DFT results

compound; symmetry; method; mean atomic volume [A^3/atom]; experimental value
β-cobalt monoaluminide; -; LDA; 11.0; -
indium(II) sulfide; Fm-3m, cubic; GGA-PBEsol; 22.2; InS (Pnnm): volume = 23.29 Å³/atom (diffraction)
dibismuth tritelluride; R-3m, rhombohedral; LDA; 32.8; volume = 33.95 Å³/atom (diffraction)
Ag2CeIn3Rh; P-4m2, tetragonal; MACE-MPA-0 (machine-learned potential); 23.6; -